| Formula | Space group | Case | Theory | Remark | ω_max(Γ) [1/cm] | measured |
|---|---|---|---|---|---|---|
| Hg1 La1 O1 Sb1 | P4/nmm, tetragonal | - | HSE | without LO-TO splitting | 357 | - |
| La1 Mg2 O6 Ta1 | P21/c, monoclinic | - | GGA-PBEsol | without LO-TO splitting | 774 | - |
| rhombohedral barium titanium oxide | - | at 15 GPa | r²SCAN | doubtful: two programs disagree under PBEsol; without LO-TO splitting | 529 | BaTiO3 (R3m) at ambient pressure: highest zone-centre phonon = 522 cm⁻¹ (single crystal, Raman scattering) |
| zinc-blende AlAs | F-43m | +3% uniaxial strain along [110] | r²SCAN | without LO-TO splitting | 357 | unstrained AlAs (zinc blende, F-43m): highest zone-centre phonon = 363 cm⁻¹ (Raman) |
| Ag1 F6 Ti1 | P-1, triclinic | +1.5% biaxial strain in the (001) plane, other dimensions held | r²SCAN | without LO-TO splitting | 629 | - |
| ZnHgSe2 | P3m1 | - | PBEsol+U+D4 | without LO-TO splitting | 227 | - |
| Au1 La3 Ni2 | P4/mmm, tetragonal | - | MACE-MPA-0 (machine-learned potential) | without LO-TO splitting | 93 | - |
| ZrGa2Al3 | P-4m2 | - | SevenNet-0 (machine-learned potential) | without LO-TO splitting | 298 | - |
| As1 Ca4 Mg2 Sb3 | Cm, monoclinic | - | PET-MAD-S 1.6 (machine-learned potential) | without LO-TO splitting | 280 | - |
| Br1 I4 Na5 | I4/mmm, tetragonal | - | GGA-PBEsol | without LO-TO splitting | 181 | - |
| Au2 Br4 Cs1 Rb5 | C2/m, monoclinic | -1.5% biaxial strain in the (001) plane, other dimensions held | r²SCAN | without LO-TO splitting | 96 | - |
| B11 TiAu | P4/nmm | - | GGA-PBEsol | without LO-TO splitting | 290 | - |
| La1 O2 Rb1 | R-3m, rhombohedral | - | PET-OMAD-S (machine-learned potential) | without LO-TO splitting | 393 | - |
| CrB-type VB | Cmcm | -2.4% uniaxial strain along [010], other dimensions held | r²SCAN | without LO-TO splitting | 799 | - |
| Ti2CuIn | P4/mmm | - | SevenNet-l3i5 (machine-learned potential) | without LO-TO splitting | 230 | - |
| Ag3 Hg2 In3 Te8 | P-4, tetragonal | - | SevenNet-l3i5 (machine-learned potential) | without LO-TO splitting | 157 | - |
| Pt1 Ta1 | Pmma, orthorhombic | - | HSE | without LO-TO splitting | 177 | - |
| HgTe | F-43m | +2.4% biaxial strain in the (001) plane, other dimensions held | GGA-PBEsol | without LO-TO splitting | 98 | HgTe (zinc blende, F-43m): highest zone-centre phonon = 116 cm⁻¹ (film, 1.5 K, resonant Raman scattering) |
| La2 O2 Sr2 Te3 | C2/m, monoclinic | - | SevenNet-l3i5 (machine-learned potential) | without LO-TO splitting | 505 | - |
| Al1 B2 Ga1 N4 | R3m, rhombohedral | - | PET-OMAD-S (machine-learned potential) | without LO-TO splitting | 1147 | - |
| B2 CoFe | Pm-3m, cubic | -3% biaxial strain in the (111) plane, other dimensions held | GGA-PBEsol | without LO-TO splitting | 285 | - |
| Mg3Hg2Se5 | R3m | - | PET-OMAD-S (machine-learned potential) | without LO-TO splitting | 298 | - |
| In3 N7 Sc3 Y1 | R3m, rhombohedral | - | PET-OMAD-S (machine-learned potential) | without LO-TO splitting | 603 | - |
| Ir1 P2 Y1 | I-4m2, tetragonal | - | PET-OMat-S (machine-learned potential) | without LO-TO splitting | 361 | - |
| VWNbRu | F-43m | - | r²SCAN | without LO-TO splitting | 247 | - |
| Au1 Pd1 S4 V2 | P-3m1, trigonal | - | PET-MAD-S 1.6 (machine-learned potential) | without LO-TO splitting | 495 | - |
| Bi1 Cl6 Mg1 Tl1 | P312, trigonal | - | r²SCAN | without LO-TO splitting | 269 | - |
| K1 S2 Y1 | P-3m1, trigonal | - | GGA-PBEsol | without LO-TO splitting | 271 | - |
| Hg1 Lu1 O2 Y1 | I4mm, tetragonal | - | MACE-MPA-0 (machine-learned potential) | doubtful: it relaxed to a cell whose proportions differ from the given one's by over 8%; without LO-TO splitting | 453 | - |
| N1 O1 P1 | P32, trigonal | - | r²SCAN | without LO-TO splitting | 1347 | - |
| Au1 Bi1 O1 S1 | Cmme, orthorhombic | - | HSE | without LO-TO splitting | 440 | - |
| Ru2 W1 | P-1, triclinic | - | r²SCAN | without LO-TO splitting | 241 | - |